{"compound": "Zn2PtRu3O12", "space_group": "Cmmm, No. 65", "method": "r2SCAN meta-GGA", "bulk modulus B0 [GPa]": 203}
{"compound": "HfIrZn", "space_group": "Cmcm", "method": "r2SCAN meta-GGA", "bulk modulus B0 [GPa]": 181}
{"compound": "ordered Zr0.25Ti0.75O2", "space_group": "P2/c, No. 13", "method": "r2SCAN meta-GGA", "bulk modulus B0 [GPa]": 204}
{"compound": "InSn4Te2", "space_group": "R3m, No. 160", "method": "r2SCAN meta-GGA", "bulk modulus B0 [GPa]": 27}
{"compound": "SrHf(BO3)2", "space_group": "R-3, No. 148", "method": "r2SCAN+rVV10", "bulk modulus B0 [GPa]": 117}
{"compound": "YHf2Zr10C8O8", "space_group": "R-3m, No. 166", "method": "r2SCAN meta-GGA", "bulk modulus B0 [GPa]": 138}
{"compound": "LaLuB2O6", "space_group": "P21/c", "method": "r2SCAN meta-GGA", "bulk modulus B0 [GPa]": 166}
{"compound": "ScZr2N", "space_group": "R3m, No. 160", "method": "r2SCAN meta-GGA", "bulk modulus B0 [GPa]": 123}
{"compound": "Li2VO3(OH)", "space_group": "P21, No. 4", "method": "r2SCAN+rVV10", "bulk modulus B0 [GPa]": 42}
{"compound": "AlGe14As", "space_group": "R3m", "method": "r2SCAN meta-GGA", "bulk modulus B0 [GPa]": 70}
{"compound": "Ni3Mn2Mo3N8", "space_group": "Cm", "method": "r2SCAN meta-GGA", "bulk modulus B0 [GPa]": 266}
{"compound": "In3SbSe3", "space_group": "P3m1, No. 156", "method": "r2SCAN+rVV10", "bulk modulus B0 [GPa]": 26}
{"compound": "AlB", "space_group": "R3m, No. 160", "method": "r2SCAN+rVV10", "bulk modulus B0 [GPa]": 138}
{"compound": "LaInSb", "space_group": "P4/nmm", "method": "DFT (PBEsol)", "bulk modulus B0 [GPa]": 51}
{"compound": "SrHf20Se12", "space_group": "P21/m", "method": "r2SCAN meta-GGA", "bulk modulus B0 [GPa]": 103}
{"compound": "CaMg3Se4", "space_group": "P4/mmm, No. 123", "method": "r2SCAN+rVV10", "bulk modulus B0 [GPa]": 63}
{"compound": "Ru3Zn2Si", "space_group": "P-3m1, No. 164", "method": "r2SCAN meta-GGA", "bulk modulus B0 [GPa]": 225}
{"compound": "CaV2O4", "space_group": "Fddd, No. 70", "method": "r2SCAN+U", "bulk modulus B0 [GPa]": 114}
{"compound": "Cs2RbSc9Hf6N18", "space_group": "P-31m, No. 162", "method": "r2SCAN meta-GGA", "bulk modulus B0 [GPa]": 167}
{"compound": "Mn5AlB6", "space_group": "Pmmm, No. 47", "method": "r2SCAN meta-GGA", "bulk modulus B0 [GPa]": 181}
{"compound": "YPt5Al", "space_group": "P4/mmm, No. 123", "method": "r2SCAN meta-GGA", "bulk modulus B0 [GPa]": 183}
{"compound": "NbMnCo", "space_group": "Imma", "method": "r2SCAN meta-GGA", "bulk modulus B0 [GPa]": 178}
{"compound": "Ba6Zn2Ta3WO18", "space_group": "I4/mmm, No. 139", "method": "r2SCAN meta-GGA", "bulk modulus B0 [GPa]": 145}
{"compound": "Zr5N6", "space_group": "C2/m, No. 12", "method": "r2SCAN meta-GGA", "bulk modulus B0 [GPa]": 221}
{"compound": "RbHf4N5", "space_group": "R-3m, No. 166", "method": "DFT (PBEsol)", "bulk modulus B0 [GPa]": 178}
{"compound": "W5O12F6", "space_group": "P1, No. 1", "method": "r2SCAN+rVV10", "bulk modulus B0 [GPa]": 29}
{"compound": "ordered Hf0.5Ti0.5O2", "space_group": "P21/c, No. 14", "experimental value": "Hf0.5Ti0.5O2 (columbite-type (alpha-PbO2), disordered cations, Pbcn): bulk modulus 147 GPa (ceramic, 300 K, high-pressure x-ray diffraction)", "method": "r2SCAN meta-GGA", "bulk modulus B0 [GPa]": 218}
{"compound": "NaScTi6N8", "space_group": "Fm-3m, No. 225", "method": "r2SCAN meta-GGA", "bulk modulus B0 [GPa]": 259}
{"compound": "Cr8Se13", "space_group": "P3, No. 143", "method": "r2SCAN meta-GGA", "bulk modulus B0 [GPa]": 56}
{"compound": "Ni9Si16", "space_group": "Fm-3m", "method": "r2SCAN meta-GGA", "bulk modulus B0 [GPa]": 166}
{"compound": "HfSn2O6", "space_group": "P42/mnm, No. 136", "method": "r2SCAN meta-GGA", "bulk modulus B0 [GPa]": 214}
{"compound": "TiSiAs", "space_group": "Pnma, No. 62", "method": "r2SCAN meta-GGA", "bulk modulus B0 [GPa]": 128}